How well do first-principles methods describe Sm2GeB2O8 (Pbcn)?

Volume. Calculations give 10.9 Å³/atom with r²SCAN. Measurements give 10.91 Å³/atom (293 K, diffraction).